DFT-PBE run on rutile (titanium dioxide), (100) slab, 4.6 Å thin film finished: IP = 7.96 eV; vs experiment: TiO2 (P42/mnm): ionisation energy = 8.2 eV ((110) face)
rVV10 run on silicon phosphide in C2/m, 2D sheet, layer number N = 1 finished: IP = 5.92 eV